According to DFT (r2SCAN), Mn3AgO2F6 (P21/c, No. 14) has a maximum local spin moment of 3.990 μ_B. At the DFT-LDA level, rhodochrosite (manganous carbonate) (R-3c, No. 167) (+3% shear strain between [0001] and [11-20]) (remark: not the ground state) shows a maximum local spin moment of 4.821 μ_B. In experiments on unstrained MnCO3 (calcite, R-3c), the ordered moment is 5 μB (for Mn). According to DFT (PBE), Mn2Mg2B (Cmcm, No. 63) has a maximum local spin moment of 2.780 μ_B. At the DFT (PBE) level, TaPb2FeO6 (Fm-3m, No. 225) (on the lattice of ScPb2TaO6) shows a maximum local spin moment of 3.995 μ_B. In experiments on unstrained TaPb2FeO6 (alloy, R3m), the ordered moment is 3.08 μB (for Fe, 10 K, neutron powder diffraction). At the DFT (PBE) level, Fe4O3F5 (Amm2) (-2.25% uniaxial strain along [010], other dimensions held) shows a maximum local spin moment of 3.533 μ_B, a strain energy E_s of 4.226 meV per atom and a uniaxial normal stress (compression negative) of -4.867 GPa. According to DFT (PBE), manganese monoselenide (P63/mmc, No. 194) (+1.5% biaxial strain in the (10-10) plane, other dimensions held) has a maximum local spin moment of 3.952 μ_B. According to DFT (r2SCAN), CoWO3F (P21/c) has a maximum local spin moment of 2.630 μ_B. According to DFT (PBE), Al5Ag3Mn5 (R3m, No. 160) has a maximum local spin moment of 3.370 μ_B. According to DFT (PBEsol), Al2Au2Pr (P4/nmm, No. 129) has a maximum local spin moment of 2.014 μ_B. At the PBE+U level, sodium ferrite (C2/m, No. 12) (-2% biaxial strain in the (001) plane) shows a maximum local spin moment of 4.174 μ_B. Measurements on unstrained NaFeO2 (β, Pna21) find an ordered moment of 4.2 μB (for Fe, 290 K). At the HSE03 level, LiMn2O4 (Imma) (remark: not the ground state) shows a maximum local spin moment of 3.132 μ_B. At the DFT (PBEsol) level, MnGa4 (Im-3m) (+1.2% biaxial strain in the (001) plane) shows a maximum local spin moment of 1.102 μ_B, a strain energy E_s of 2.909 meV per atom and a mean in-plane stress (negative in compression) of 2.288 GPa. Experimentally, unstrained MnGa4 (cubic PtHg4 type, Im-3m) has an ordered moment of 0.8 μB (for Mn, 1.5 K, neutron powder diffraction). According to DFT (PBE), MnCrGe (Ima2, No. 46) has a maximum local spin moment of 2.720 μ_B. According to LDA+U, Mn2SrBaO6 (P-6m2, No. 187) (spins alternating (0001) planes) has a maximum local spin moment of 2.886 μ_B. At the DFT (PBE) level, a sheet of FeCr2InO4Br4 (remark: not the ground state) shows a maximum local spin moment of 3.654 μ_B. At the DFT (PBE) level, Mn3S2Se (I-4m2, No. 119) (spins alternating (100) planes) shows a maximum local spin moment of 3.952 μ_B and an energy relative to the FM-initialized state of -302.8 meV per Mn atom. At the PBE+U level, NiLiF3 (R-3, No. 148) shows a maximum local spin moment of 1.840 μ_B. According to hybrid DFT (HSE06), MnTiPb2O6 (P4/mmm, No. 123) has a maximum local spin moment of 2.857 μ_B. According to DFT (PBE), Fe2Ru6La3C6 (Fmmm, No. 69) has a maximum local spin moment of 0.000 μ_B. At the DFT (PBE) level, VTi2HfS8 (Pmmm, No. 47) (+2% biaxial strain in the (100) plane) shows a maximum local spin moment of 0.896 μ_B, a strain energy E_s of 5.400 meV per atom and a mean in-plane stress (negative in compression) of 2.354 GPa. According to DFT (r2SCAN), V2K3F9 (P-62c, No. 190) has a maximum local spin moment of 1.870 μ_B. According to DFT (PBE), Ti4CrC5 (R-3m) has a maximum local spin moment of 0.319 μ_B. At the PBE+U level, Bi4ZrGd (Pnnm, No. 58) shows a maximum local spin moment of 6.940 μ_B. According to MS2, La2Mn2O3Se2 (I4/mmm) (-3% uniaxial strain along [100]) has a maximum local spin moment of 4.267 μ_B. Experiment gives unstrained La2Mn2O3Se2 (tetragonal layered, I4/mmm) an ordered moment of 4.5 μB (for Mn, neutron powder diffraction).